DFT results

[r²SCAN+rVV10] TaGeC2 in P63mc, (10-10) surface, 5.6 Å film: DOS near EF (about ±0.2 eV) = 0.206 states/eV per atom
[PET-MAD-S 1.6 (machine-learned potential)] Al1 In1 N1 Sb1 in R3m, No. 160, germanium on the antimony site (GeSb), 1 out of 7: substitution energy = 0.20 eV
[DFT (PBE)] Se4 Sn1 Ti1 in Imma, No. 74, (1 1 0) surface plane, 10.6 Å thick film: calculated bandgap = 0.48 eV
[DFT (r2SCAN)] O4 Sn1 Ti1 in F4̄3m, No. 216, antimony on the titanium site (SbTi), 1 out of 4: net spin magnetization integrated over the cell = 1 Bohr magnetons, largest atomic spin magnetic moment = 0.200 Bohr magnetons
[r²SCAN+rVV10] O2 Pb1 Zn1 in P4mm, No. 99, ultrathin sheet, 2L: average distance from each atom to its closest neighbor = 2.079 angstrom, z_max − z_min of the atomic positions = 6.009 angstrom, average interlayer distance d = 4.385 angstrom
[DFT (PBEsol)] Ni1 Si1, film, in (001) orientation,, thickness ≈ 11 Å, Co substituted for the outermost Ni: DOS near EF (about ±0.2 eV) = 0.361 states/eV per atom
[DFT (PBEsol)] anti-CdCl2-type Cs₂O, nitrogen on the oxygen site (NO), 25% N substitution (remark: doubtful): largest atomic spin magnetic moment = 0.666 Bohr magnetons
[DFT (PBEsol)] Cu4 O1 S1 in P4̄3m, No. 215, (1 1 0) surface plane, 6.4 Å thick film (remark: doubtful): calculated bandgap = 0.62 eV
[DFT (PBEsol)] Al5 As4 P1 in R3m, No. 160, (112̄0) surface plane, 8.0 Å thick film: specific surface energy = 0.82 J/m^2
[SevenNet-0 (machine-learned potential)] Ge2 N2 O1 in Cc, No. 9: mean atomic volume = 13.7 Å3/atom [experiment: Ge2 N2 O1 (Cmc21): volume = 13.68 Å³/atom (diffraction)]
[hybrid DFT (HSE06)] Ge1 Li2 S4 Sr1 in I4̄2m, No. 121, chlorine on the sulfur site (ClS), +0.8% equibiaxial strain parallel to (001), Cl doping level 25%: calculated largest gap near EF = 1.250 eV, calculated gap between the highest occupied and lowest unoccupied levels = 0.754 eV, net spin magnetization integrated over the cell = 1 Bohr magnetons, largest atomic spin magnetic moment = 0.278 Bohr magnetons [experiment: undoped Ge1 Li2 S4 Sr1 (tetragonal, I-42m): band gap = 3.75 eV]
[DFT (PBE)] K8 S3 Se1 in Pm3̄m, No. 221: theoretical density = 1.891 g/cm³, average distance from each atom to its closest neighbor = 3.255 angstrom, length of lattice vector a = 7.539 angstrom, average bond length from Se to its 8 closest atoms = 3.308 angstrom, average bond length from S to its 8 closest atoms = 3.250 angstrom
[DFT (PBEsol)] C1 Ta1 V1 in P3m1, No. 156, (112̄0) surface plane, 7.5 Å thick film: average distance from each atom to its closest neighbor = 2.017 angstrom, separation of the film's two opposite outermost atomic planes = 5.898 angstrom, shortest interatomic distance = 1.939 angstrom
[DFT (PBE)] Ag1 Al2 Cu1 in P4mm, No. 99, lithium on the silver site (LiAg), 1 out of 8 (remark: doubtful: it includes the strain energy of another functional's geometry): substitution energy = -0.61 eV
[DFT (PBEsol)] Mo1 Sn2 in P6₂22, No. 180: calculated bandgap = 0.19 eV
[revTPSS] S2 Sn1 in Pa3̄, No. 205, (1 1 0) surface plane, 9.0 Å thick film (remark: doubtful: it includes the strain energy of another functional's geometry): specific surface energy = 0.08 J/m^2
[MS2] Ge3 N4 in I4̄3d, No. 220, carbon on the nitrogen site (CN), 1 out of 16 (remark: doubtful: it includes the strain energy of another functional's geometry): substitution energy = 2.15 eV
[DFT (PBEsol)] Co2PtPdSi4 in Pm, neutral Si-on-Pd antisite, 32-atom cell: DOS near EF (about ±0.4 eV) = 0.303 states/eV per atom
[DFT (LDA)] monoclinic ZrO2 in P21/c, (010) surface, 7.8 Å film (remark: doubtful: it includes the strain energy of another functional's geometry): specific surface energy = 2.71 J/m^2 [experiment: ZrO2 (monoclinic, P21/c): mean surface energy = 3.4 J/m² (surface enthalpy, anhydrous surface, averaged over facets, calorimetry on nanoparticles)]
[rev-vdW-DF2] Br2 Mo1 O2 in Cc, No. 9, ultrathin sheet, 1 monolayer: valence band maximum below the vacuum level = 7.00 eV
[DFT (PBEsol)] RhO2 in P42/mnm, (110) surface, 6.3 Å film: E_vac − EF = 6.48 eV
[DFT (PBE)] Si, (3 1 1) surface plane, H-capped slab of thickness 9.8 Å: electron affinity χ = 3.68 eV
[DFT (PBE)] Mo1 P2 Zr1 in P6̄m2, No. 187, (112̄0) surface plane, 9.9 Å thick film (remark: doubtful: it includes the strain energy of another functional's geometry): specific surface energy = 2.03 J/m^2
[DFT (r2SCAN)] SnSi5Ge6 in Pmm2, P substituting for Ge (site 4 of 4), 1 in 12 (remark: doubtful: it includes the strain energy of another functional's geometry): substitution energy = 0.23 eV
[DFT (PBE)] Hf3Zr2C5 in R-3m: bulk modulus B0 = 233 GPa
[r²SCAN+rVV10] MgAgAs-type ScAuSn, titanium on the scandium site (TiSc), 1 out of 8 (remark: doubtful): net spin magnetization integrated over the cell = 0.333 Bohr magnetons, largest atomic spin magnetic moment = 0.416 Bohr magnetons
[PET-MAD-S 1.6 (machine-learned potential)] Ge1 Si8 Sn1 in R3m, No. 160, neutral copper interstitial (Cuᵢ), 30-atom cell, chemical potentials of the pure elements: ΔEf = 1.64 eV
[DFT (PBEsol)] Bi2 Cd1 Si1 in I4̄2d, No. 122, (1 1 0) surface plane, 4.6 Å thick film: specific surface energy = 0.36 J/m^2
[DFT (PBE)] Li1 Ni1 O2 in C2/m, No. 12: mean atomic volume = 8.6 Å3/atom
[DFT (PBEsol)] TiMoTe4 in P-6m2, Sc substituting for Mo, 1 in 4: DOS near EF (about ±0.4 eV) = 0.719 states/eV per atom
[MACE-MPA-0 (machine-learned potential)] Ge1 Hf1 O8 Zr2 in I4̄, No. 82: enthalpy of formation = -3.15 eV/atom
[DFT (r2SCAN)] La2 N4 O3 Si3 in P4̄2₁m, No. 113, (1 0 0) surface plane, 11.7 Å thick film: valence band maximum below the vacuum level = 4.16 eV